Computed values

Compound, Symmetry, Case, Method, Remark, Result, observed
NiPtIr12, P-1, cell parameters taken from NiPtCu12, r2SCAN, -, density of states within about 0.4 eV of the Fermi energy 0.758 states/eV per atom, -
Pu2O3, P-3m1, +3.6% uniaxial strain along [11-20], r2SCAN, -, magnetic moment 2.00 μ_B/atom, -
Nb6C, P-31m, -, r2SCAN, -, density of states within about 0.2 eV of the Fermi energy 0.917 states/eV per atom, -
Mg3HgSe4, Pmm2, -, PBEsol, -, calculated E_gap 1.25 eV, -
Ba3OS2, P-3m1, ordered P3m1 structure with 17% unlike-atom pairs, PBEsol, -, formation enthalpy -2.24 eV atom⁻¹, -
SrTlO3, Pm-3m, -, optB88-vdW, -, formation enthalpy -1.48 eV atom⁻¹, -
AgAuZnSiS4, I-4, +1% biaxial strain in the (001) plane, PBEsol, -, conduction-band effective mass 0.15 m0, -
Hg4GeSTe4, I4mm, -, r2SCAN, -, formation enthalpy -0.08 eV atom⁻¹, -
RePt3, P63/mmc, -, LDA, doubtful: it includes the strain energy of another functional's geometry, formation enthalpy 0.02 eV atom⁻¹, -
LiTlO, Pmmn, -, rVV10, -, atomic volume 17.0 Å³ per atom, -
Ga2Si2O7, C2/m, cell parameters taken from In2Si2O7, HSE06, -, "calculated direct gap Eg,dir 3.887 eV", -
WV2S2Se4, Cm, cell parameters taken from WMo2S2Se4, rev-vdW-DF2, -, density of states within about 0.2 eV of the Fermi energy 0.508 states/eV per atom, -
Ag2CuSbS4, I-42m, -, HSE06, -, calculated E_gap 0.72 eV, -
Ag2CdSiS4, Pmn21, -, r2SCAN, -, formation enthalpy -0.58 eV atom⁻¹, -
C20H14MnO10, P-1, -, r²SCAN+rVV10, -, atomic volume 9.3 Å³ per atom, "volume = 9.92 Å³/atom (293 K, diffraction)"
BiSbOTe2, Cmc21, -, r2SCAN, -, formation enthalpy -0.42 eV atom⁻¹, -
TaCoSi, F-43m, -, PET-OMat-S (machine-learned potential), -, shear modulus (VRH average) 97.11 GPa; VRH Young's modulus 249.4 GPa; relative total energy (Pnma phase taken as zero) 105.3 meV/atom; ν_VRH 0.284; longitudinal wave velocity of the polycrystalline aggregate 5.678 km s⁻¹; polycrystalline transverse sound velocity 3.119 km s⁻¹, -
Fe3Ir, P4/mmm, -, LDA, -, density of states within about 0.2 eV of the Fermi energy 1.064 states/eV per atom; ⟨vF⟩ 2.917 10⁵ m/s; DOS spin polarization near EF -2.45 %; max. atomic spin moment ms 2.471 μ_B, -
BaIn2O4, R-3m, -, r²SCAN+D4, -, atomic volume 17.1 Å³ per atom, BaIn2O4 (P21/c): volume = 14.68 Å³/atom (diffraction)
LuAgMo2O8, P-3m1, P = 20 GPa, r2SCAN, -, atomic volume 13.3 Å³ per atom, -
Cd2Zn4S5Te, P3, "biaxial ε∥ = -4.5%, (0001) plane", PBEsol, -, conduction-band effective mass 0.14 m0, -
TaW3C2N2, Cm, +1.6% uniaxial strain along [001], r2SCAN, -, maximum first-shell bond length around carbon 2.244 Å; average transverse strain -0.369 %, -
C8Br8O2Te2, P-1, -, HSE06+D3, -, "calculated direct gap Eg,dir 1.685 eV", -
PtCuAl, Imma, P = 10 GPa, r2SCAN, -, calculated E_gap 0.00 eV, -
NbW2Mo8, C2/m, "biaxial ε∥ = -0.8%, (010) plane", PBEsol, -, density of states within about 0.4 eV of the Fermi energy 0.546 states/eV per atom; ΔE vs. the undeformed cell 3.490 meV/atom; average in-plane stress (tensile positive) -4.472 GPa, -
Au3Mg4, I4/mmm, "biaxial ε∥ = +1.2%, (110) plane", PBEsol, -, density of states within about 0.2 eV of the Fermi energy 0.313 states/eV per atom; ΔE vs. the undeformed cell 2.524 meV/atom; average in-plane stress (tensile positive) 1.831 GPa, -
4H-zinc sulfide, -, "biaxial ε∥ = +0.5%, (11-20) plane", HSE06, -, absorption edge at α = 10 μm⁻¹ 4.710 eV; optical reflectivity at a wavelength of 589 nm 15.47 %; index of refraction at 589 nm 2.296; imaginary part of the refractive index at 589 nm 0.000; index of refraction at 193 nm 2.961; imaginary part of the refractive index at 193 nm 1.183, unstrained ZnS (phase not stated): refractive index = 2.3 (at 1000 nm)
Au2ClF3, C2, -, r²SCAN+D3(BJ), -, cell parameter a 6.089 Å; length of lattice vector b 6.385 Å; length of lattice vector c 5.352 Å; ρ_calc 7.820 g/cm3; mean distance to the closest neighbouring atom 2.134 Å; cell angle beta (conventional cell) 96.95 degrees, -
In (indium), R-3m, -, WC, -, density of states within about 0.2 eV of the Fermi energy 0.480 states/eV per atom; ⟨vF⟩ 11.83 10⁵ m/s, -
CaInAsSe, R3m, -, LDA, doubtful: the gap is so narrow that the bands may be inverted, orientationally averaged effective hole mass (harmonic average) 0.175 m0, -
TiSn2Pt2Se10, C2/m, at 6 GPa, LDA, -, density of states within about 0.4 eV of the Fermi energy 0.258 states/eV per atom, -
Hf7AlN2, Fm-3m, cell parameters taken from Ti7AlN2, r2SCAN, -, bulk modulus K 343 GPa, -